Calculated properties

Q: What does DFT (PBE) give for MgLaGa (P-62m)?
A: The DOS near E$_F$ (about ±0.4 eV) is 0.545 states/eV per atom, the VRH shear modulus G is 33.58 GPa, the isotropic Young's modulus in the Voigt–Reuss–Hill (VRH) scheme is 82.19 GPa, the second-order elastic constant C$_{11}$ is 83.40 GPa, the second-order elastic constant C$_{12}$ is 26.94 GPa and the second-order elastic constant C$_{13}$ is 34.80 GPa.

Q: What does MACE-MPA-0+D3(BJ) (machine-learned potential) give for GaO$_3$Sc (R3c)?
A: The second-order elastic constant C$_{44}$ is 75.59 GPa, the isotropic Poisson ratio (VRH) is 0.308, the polycrystalline longitudinal sound velocity is 7.505 km/s, the aggregate shear-wave velocity V$_S$ is 3.950 km/s and the elastic Debye temperature θ$_D$ is 596.0 K.

Q: What does DFT (PBEsol) give for the trinickel silicide (111) surface (Pm$\bar{3}$m) (4.0 Å film)?
A: The surface formation energy is 2.17 J m⁻².

Task: estimate the DFT (PBEsol) result for mercuric telluride (F$\bar{4}$3m).
Answer: bulk modulus 42 GPa
Experimentally, it has a bulk modulus of 43 GPa (zincblende).

Q: What does optB88-vdW give for Sn3Si11C2 (Cm) (remark: doubtful: it includes the strain energy of another functional's geometry)?
A: The formation energy from the elements is 0.36 eV per atom.

Task: estimate the DFT (PBEsol) result for the (100) surface of Mn2CuSn (Ama2) (4.3 Å film).
Answer: E$_{vac}$ − E$_F$ 4.47 eV

Q: What does DFT (PBEsol) give for AlBiGaInSb$_4$ (I$\bar{4}$)?
A: The theoretical bandgap is 0.00 eV.

Task: estimate the r2SCAN meta-GGA result for rutile-type silicon dioxide.
Answer: theoretical minimum direct energy gap 6.514 eV
When it is measured, the optical gap is 8.75 eV (single crystal, 290 K, optical absorption threshold).

Q: What does r2SCAN meta-GGA give for cubic potassium fluorosilicate (Fm$\bar{3}$m)?
A: The theoretical widest band gap in the vicinity of the Fermi level is 8.602 eV and the theoretical gap between the highest occupied and lowest unoccupied levels is 8.602 eV.
Experimentally, it has an optical gap of 9.6 eV (powder, 7.3 K, exciton peak in synchrotron VUV luminescence excitation spectrum).

Task: estimate the rev-vdW-DF2 result for a sheet of GeBi2Se4 (R3m) (2 layers) (remark: doubtful).
Answer: E$_{vac}$ − E$_F$ 5.92 eV

Task: estimate the MEAM (force field) result for LiMg$_7$ (Im$\bar{3}$m).
Answer: VRH shear modulus G 17.70 GPa, isotropic Young's modulus in the Voigt–Reuss–Hill (VRH) scheme 45.23 GPa, second-order elastic constant C$_{11}$ 43.79 GPa, second-order elastic constant C$_{12}$ 29.01 GPa, second-order elastic constant C$_{44}$ 31.34 GPa and maximum zone-centre phonon frequency ω$_{max}$ of the modelled cell 272.1 cm-1

Task: estimate the DFT (PBEsol) result for the B27 titanium monosilicide (001) surface (7.4 Å film).
Answer: average nearest-neighbor distance 2.442 angstrom, slab thickness between the outermost nuclei 6.567 angstrom and minimum nearest-neighbour distance 2.355 angstrom

Q: What does r2SCAN meta-GGA give for the (100) surface of WVO4 (Cmmm) (9.9 Å film) (remark: not the ground state)?
A: The magnetic moment is 0.29 μB/atom.

Task: estimate the DFT (PBE) result for the C$_2$TiW (11$\bar{2}$0) surface (R$\bar{3}$m) (9.1 Å film) (remark: doubtful: it includes the strain energy of another functional's geometry).
Answer: surface formation energy 2.95 J m⁻²

Q: What does DFT (PBE) give for the (110) surface of RuIr (P4/mmm) (3.8 Å film)?
A: The E$_{vac}$ − E$_F$ is 5.26 eV.

Q: What does DFT-LDA give for B3N2As (C2/m)?
A: The DOS near E$_F$ (about ±0.4 eV) is 0.113 states/eV per atom.

Q: What does DFT (PBEsol) give for LuScSi2O7 (C2)?
A: The cell parameter a is 6.616 angstrom, the cell length b is 8.630 angstrom and the cell parameter along the c axis is 4.700 angstrom.

Task: estimate the r²SCAN+rVV10 result for the (010) facet of zuktamrurite (iron diphosphide) (16.9 Å film) (remark: doubtful: it includes the strain energy of another functional's geometry).
Answer: surface formation energy 2.11 J m⁻²

Q: What does DFT (PBE) give for the (001) surface of CsI3 (Pnma) (10.1 Å film)?
A: The EA is 4.06 eV.

Task: estimate the r2SCAN meta-GGA result for the ordered Cd$_{0.5}$Zn$_{0.5}$Se$_{0.75}$Te$_{0.25}$ (010) surface (Cm) (4.2 Å film) (remark: doubtful: it includes the strain energy of another functional's geometry).
Answer: surface formation energy 0.23 J m⁻²

Q: What does DFT (PBEsol) give for the rocksalt potassium fluoride (001) surface (8.1 Å film)?
A: The surface formation energy is 0.26 J m⁻².

Q: What does DFT (PBEsol) give for V4MoWO16 (C2) (remark: doubtful: it relaxed to a cell whose proportions differ from the given one's by over 8%)?
A: The formation energy from the elements is -2.22 eV per atom.

Task: estimate the DFT (PBEsol) result for ordered Ga$_{0.5}$Al$_{0.5}$As$_{0.5}$Sb$_{0.5}$ (Pmm2).
Answer: cell volume per atom 25.7 Å3/atom

Q: What does DFT (PBEsol) give for a sheet of In6Ga2Se3S5?
A: The average nearest-neighbor distance is 2.472 angstrom, the thickness d from the bottommost to the topmost atom is 5.312 angstrom, the cell parameter a is 7.658 angstrom, the cell length b is 13.26 angstrom, the avg. distance from Se to its 3 NNs is 2.565 angstrom and the avg. distance from S to its 3 NNs is 2.492 angstrom.

Q: What does r2SCAN meta-GGA give for a nanosheet of SSeSn (C2/m) (1 layer)?
A: The EA is 5.31 eV.

Task: estimate the DFT (PBE) result for the Ni3Sn-type Mg$_{0.75}$Cd$_{0.25}$ (0001) surface (7.7 Å film).
Answer: average nearest-neighbor distance 3.137 angstrom, slab thickness between the outermost nuclei 5.328 angstrom and minimum nearest-neighbour distance 3.128 angstrom

Task: estimate the rVV10 result for GeSb2Se2Te2 (Cm).
Answer: cell parameter a 7.324 angstrom, cell length b 4.228 angstrom, cell parameter along the c axis 13.74 angstrom, crystallographic density D$_x$ 5.783 g cm⁻³, average nearest-neighbor distance 2.912 angstrom and avg. distance from Ge to its 3 NNs 2.850 angstrom

Q: What does PBE+D3 give for the caesium hexafluorobromate (11$\bar{2}$0) surface (R$\bar{3}$) (4.0 Å film)?
A: The IP is 8.11 eV.

Q: What does DFT (PBEsol) give for PtRu (P$\bar{6}$m2)?
A: The cell volume per atom is 14.2 Å3/atom.

Q: What does DFT (PBEsol) give for neutral Li at an interstitial site (Li$_{\mathrm{i}}$) in Al$_2$As$_3$Ga (Imm2) (30-atom cell, from the pure elements)?
A: The formation energy E$_f$ is 0.29 eV.

Q: What does vdW-DF-C09 give for a neutral missing Mo atom (v$_{\mathrm{Mo}}$) in ordered W$_{0.5}$Mo$_{0.5}$OS (P$\bar{6}$m2) (24-atom cell, from the pure elements) (remark: doubtful: it includes the strain energy of another functional's geometry)?
A: The formation energy E$_f$ is 4.85 eV.

Task: estimate the PBE+D4 result for Ag$_3$Au$_3$Li$_2$ (P$\bar{6}$m2).
Answer: DOS near E$_F$ (about ±0.4 eV) 0.266 states/eV per atom